- NbWS4 (niobium tungsten sulfide) (#187), +1.5% equibiaxial strain in (0001): PBE+D3(BJ) density of states within about 0.2 eV of the Fermi energy 0.441 states/eV per atom, strain energy 6.300 meV per atom, average in-plane stress (σxx + σyy)/2 (tensile > 0) 3.896 GPa
- β-H2NiO2, at 0.5 GPa: rev-vdW-DF2 theoretical Eg 0.92 eV; vs experimental value: H2NiO2 (P-3m1) at ambient pressure: band gap 3.5 eV (powder, UV-Vis diffuse reflectance edge)
- Cs2CoSe2 (cesium cobalt selenide) (#72), -0.8% equibiaxial strain in (100): PBEsol (remark: not the ground state; doubtful) strain energy 1.289 meV per atom
- cubic KMnF3: PET-OMat-S (machine-learned potential) compression modulus 61 GPa; vs experimental value: bulk modulus 64 GPa (cubic perovskite, 298 K, Murnaghan equation of state fit, X-ray diffraction under pressure)